formula; symmetry; functional; volume [Å³ per atom]; expt.
TiO2; Fd-3m; HSE06; 23.9; TiO2 (P42/mnm): volume 10.41 Å³/atom (diffraction)